First-principles data

Experiment gives undoped ScVO4 (I41/amd) an optical gap of 3.49 eV (77 K, lowest band of the luminescence excitation spectrum). At the GAM level, Zn on the vanadium site (Zn_V) in scheelite scandium orthovanadate (1-in-4 replacement) shows a computed max. energy gap near E_F of 1.416 eV and a computed occupied-unoccupied gap of 0.000 eV.
In the lab, MgF2 (P42/mnm) shows a band gap of 12.0 eV. At the MGGAC level, rutile magnesium difluoride [P42/mnm] shows a computed max. energy gap near E_F of 8.434 eV and a computed occupied-unoccupied gap of 8.434 eV.
In the lab, In0.25Ga0.75As (alloy, F-43m) shows a band gap of 1.18 eV (film, strained on GaAs, optical measurement). At the HSE level, a neutral Cu interstitial (Cu_i) in ordered In0.25Ga0.75As [Pmm2] (32-atom simulation cell) shows a computed max. energy gap near E_F of 0.834 eV and a computed occupied-unoccupied gap of 0.000 eV.
According to HSE06+D3(BJ), MgO6Sn3Zn2 [Cm] has a computed max. energy gap near E_F of 2.873 eV and a computed occupied-unoccupied gap of 2.873 eV.
According to HSE, Ga substituting for Ti in Ba2SnTiO6 [Fm-3m] (1 in 4) has a computed max. energy gap near E_F of 4.087 eV and a computed occupied-unoccupied gap of 0.000 eV.
In the lab, SrHfO3 (Pnma) shows a band gap of 6.1 eV (film, spectroscopic ellipsometry). According to HSE, P on the O site (P_O) (site 1 of 2) in strontium hafnium oxide [Pnma] (1-in-24 replacement) has a computed max. energy gap near E_F of 2.300 eV, a computed occupied-unoccupied gap of 1.577 eV, a net spin magnetization integrated over the cell of 1 μ_B and a maximum atom-resolved spin moment of 0.487 μ_B.
At the DD-r²SCANH level, Cd on the Ga site (Cd_Ga) in Ga2GeO4 [Ama2] (1-in-12 replacement) (remark: doubtful) shows a computed max. energy gap near E_F of 3.368 eV.
According to LDA, F2O6P2Ti [P-3] has a computed max. energy gap near E_F of 3.160 eV and a computed occupied-unoccupied gap of 3.160 eV.
At the DD-RSH-CAM level, a neutral Ge-on-Si antisite (Ge_Si) (site 4 of 5) in GeSi11 [P31m] (36-atom simulation cell) shows a computed max. energy gap near E_F of 0.860 eV and a computed occupied-unoccupied gap of 0.860 eV.
At the LDA level, a neutral As-on-Te antisite (As_Te) in a sheet of AsClTe (36-atom simulation cell) shows a computed max. energy gap near E_F of 1.498 eV and a computed occupied-unoccupied gap of 0.000 eV.
According to HSE, ordered SrS0.8Se0.2 [C2/m] has a computed max. energy gap near E_F of 3.307 eV and a computed occupied-unoccupied gap of 3.307 eV.
Experiment gives undoped MoSe2 (2H, P63/mmc) a band gap of 1.1 eV (indirect). According to LDA, Ca on the Mo site (Ca_Mo) in 2H-molybdenum(IV) selenide (x_Ca = 5.56%) (remark: doubtful: the moment doesn't fit the electron count, so bands are partly filled on this k-mesh) has a computed max. energy gap near E_F of 0.480 eV and a computed occupied-unoccupied gap of 0.000 eV.
According to HSE06+D3(BJ), Ga substituting for Hg in Hg2ZnS3 [C2] (25% Ga) has a computed max. energy gap near E_F of 0.470 eV and a computed occupied-unoccupied gap of 0.000 eV.
At the HSE level, As on the Te site (As_Te) (next to 3 Ba, 2 Ca and 1 Sr) in ordered Ba0.5Sr0.25Ca0.25Te [P2/m] (x_As = 12.5%) shows a computed max. energy gap near E_F of 0.841 eV, a computed occupied-unoccupied gap of 0.599 eV, a net spin magnetization integrated over the cell of 1 μ_B and a maximum atom-resolved spin moment of 0.621 μ_B.
According to HSE, a neutral O vacancy (site 1 of 4) in ZnSnGe2O7 [C2] (33-atom cell) has a computed max. energy gap near E_F of 3.382 eV and a computed occupied-unoccupied gap of 3.382 eV.
According to DD-r²SCANH, a neutral In-on-Ga antisite (In_Ga) (site 2 of 2) in Ga2InP3 [C2] (36-atom simulation cell) has a computed max. energy gap near E_F of 2.276 eV and a computed occupied-unoccupied gap of 2.276 eV.
At the HSE06+D3(BJ) level, Bi substituting for Si in SiS2 [P21/c] (1 in 12) shows a computed max. energy gap near E_F of 2.338 eV, a computed occupied-unoccupied gap of 0.998 eV, a net spin magnetization integrated over the cell of 1 μ_B and a maximum atom-resolved spin moment of 0.226 μ_B.
According to HSE, a 2D sheet of mercury(II) selenide has a computed max. energy gap near E_F of 1.727 eV and a computed occupied-unoccupied gap of 1.727 eV.
In the lab, undoped PbO (α-PbO litharge, tetragonal, P4/nmm) shows a band gap of 1.92 eV. At the evGW@r²SCAN level, Cr on the Pb site (Cr_Pb) in α-plumbous oxide (1-in-16 replacement) shows a computed max. energy gap near E_F of 0.725 eV and a computed occupied-unoccupied gap of 0.725 eV.
As measured, In0.4Ga0.6P (alloy, F-43m) has an optical gap of 1.85 eV (continuous film 3-3.5 nm thick on GaP(111), ion-implanted and annealed, light absorption edge extrapolation). According to r²SCANh, a neutral native P interstitial (P_i) in ordered In0.4Ga0.6P [C2] (30-atom simulation cell) (remark: doubtful) has a computed max. energy gap near E_F of 0.940 eV.
According to HSE, Be on the Al site (Be_Al) (next to 4 As) in Al4As5Ga2Sb [R3] (1-in-16 replacement) has a computed max. energy gap near E_F of 1.451 eV and a computed occupied-unoccupied gap of 0.000 eV.
According to HISS, aluminate sodalite Al6Cd4O12S has a computed max. energy gap near E_F of 5.124 eV and a computed occupied-unoccupied gap of 5.124 eV.
According to HSE, In2N4ScY [Cmmm] has a computed max. energy gap near E_F of 0.983 eV and a computed occupied-unoccupied gap of 0.983 eV.
In experiments on Cd0.5Zn0.5S0.5Se0.5 (wurtzite, P63mc), the band gap is 2.43 eV (film, 300 K, optical transmission). According to GGA-PBEsol, CdZnSSe [R3m] has a computed max. energy gap near E_F of 0.487 eV and a computed occupied-unoccupied gap of 0.487 eV.
According to HSE06+D3(BJ), Cl on the I site (Cl_I) (next to 3 Mg) in I6Mg2V [P-1] (1-in-24 replacement) has a computed max. energy gap near E_F of 3.683 eV, a computed occupied-unoccupied gap of 3.683 eV, a net spin magnetization integrated over the cell of 12 μ_B and a maximum atom-resolved spin moment of 2.792 μ_B.
At the r²SCANh level, a neutral Mg interstitial in MgFe2P2O8 [P1] (26-atom cell) (remark: doubtful) shows a computed max. energy gap near E_F of 1.248 eV.
Experiment gives undoped Sb2S3 (orthorhombic stibnite, Pnma) a band gap of 1.7 eV (single crystal, optical absorption). At the HISS level, Si on the Sb site (Si_Sb) (site 3 of 4) in diantimony trisulfide [P-1] (1-in-16 replacement) shows a computed max. energy gap near E_F of 2.188 eV, a computed occupied-unoccupied gap of 2.188 eV, a net spin magnetization integrated over the cell of 1 μ_B and a maximum atom-resolved spin moment of 0.264 μ_B.
At the EV93 level, a neutral Ba vacancy (14-fold site) in Ba5Bi2O2 [P4/mmm] (36-atom cell) shows a computed max. energy gap near E_F of 0.477 eV and a computed occupied-unoccupied gap of 0.000 eV.
According to B1WC, K6Fe2O5 [Cm] has a computed max. energy gap near E_F of 2.702 eV, a computed occupied-unoccupied gap of 2.702 eV and a maximum atom-resolved spin moment of 3.473 μ_B.
According to GGA-PBEsol, Sn substituting for In in Sc4InAlN6 [Pmm2] (1 in 4) has a computed max. energy gap near E_F of 0.628 eV and a computed occupied-unoccupied gap of 0.000 eV.
In the lab, undoped InF3 (R-3c) shows a band gap of 8.2 eV. According to HSE06@PBE, Pb on the In site (Pb_In) in indium trifluoride [R-3c] (-1.5% biaxial strain in the (0001) plane, 1/8 doping) has a computed max. energy gap near E_F of 3.191 eV, a computed occupied-unoccupied gap of 1.127 eV, a net spin magnetization integrated over the cell of 1 μ_B and a maximum atom-resolved spin moment of 0.297 μ_B.
According to HSE, As2BGa [I-42d] has a computed max. energy gap near E_F of 1.489 eV and a computed occupied-unoccupied gap of 1.489 eV.